DFT results

crystal, symmetry, case, experiment, method, remark, ω_max(Γ) [cm^-1]
AgSnGaF6, P312, at 10 GPa, -, GGA-PBEsol, without LO-TO splitting, 538
YAlF6, Fm-3m, -1.5% biaxial strain in the (001) plane, -, r²SCAN, without LO-TO splitting, 692
Ti2Bi, I4/mmm, -, -, HSE06, without LO-TO splitting, 283
Nb3B4, Immm, -, -, GGA-PBEsol, without LO-TO splitting, 760
Ni3AgAu2In6, R-3, +1.5% biaxial strain in the (0001) plane, -, r²SCAN, without LO-TO splitting, 227
HgBe2SSe2, P3m1, -, -, PET-MAD-S 1.6 (machine-learned potential), without LO-TO splitting, 608
ordered KBa0.5Sr0.5I3, R3, -, -, r²SCAN, without LO-TO splitting, 118
BaCaMg2, P4/mmm, on the lattice of BaSrMg2, -, HSE06, without LO-TO splitting, 155
MgMoCl6, R-3, -, -, HSE06, without LO-TO splitting, 349
BaPtZn2Ga, I4mm, -, -, PET-OMat-S (machine-learned potential), without LO-TO splitting, 154
ordered Ga0.4Al0.6P0.8As0.2, Imm2, at 2 GPa, -, PET-OMAD-S (machine-learned potential), without LO-TO splitting, 465
Mg2Cd3S5, R-3m, on the lattice of Mg2Pb3S5, -, r²SCAN, without LO-TO splitting, 301
ordered GaTe0.25S0.75, P3m1, -1.5% biaxial strain in the (0001) plane, -, r²SCAN+D3(BJ), without LO-TO splitting, 351
TaZrSi, Fmmm, -, -, GGA-PBEsol, doubtful: it relaxed to a cell whose proportions differ from the given one's by over 8%; without LO-TO splitting, 396
Ta2CoAl3, R-3m, "+1% uniaxial strain along [11-20], other dimensions held", -, HSE06, without LO-TO splitting, 539
Ni3Cu, I4/mmm, -, -, MACE-MPA-0 (machine-learned potential), without LO-TO splitting, 254
TaW3Si8, Pmmm, -, -, GGA-PBEsol, without LO-TO splitting, 438
ordered Nb0.75Ta0.25Mo, P4/mmm, -, -, HSE06, without LO-TO splitting, 268
wolframite-type indium orthoniobate, -, -, "highest zone-centre phonon 817 cm⁻¹ (powder, Raman spectroscopy)", SevenNet-0+D3(BJ) (machine-learned potential), without LO-TO splitting, 775
LaZnSi, P-6m2, +2% biaxial strain in the (0001) plane, -, PET-OMAD-S (machine-learned potential), without LO-TO splitting, 292
TaIr, Cmmm, on the lattice of VIr, -, GGA-PBEsol, without LO-TO splitting, 279
HfTi2N2, Immm, at 2.5 GPa, -, HSE06, without LO-TO splitting, 640
AuPS2, Pm, -, -, rev-vdW-DF2, without LO-TO splitting, 564
rock salt indium(II) selenide, -, -, "InSe (γ (3R), R3m): highest zone-centre phonon 225 cm⁻¹ (single crystal, A1 nonpolar mode, Raman scattering)", PBEsol+SOC, without LO-TO splitting, 99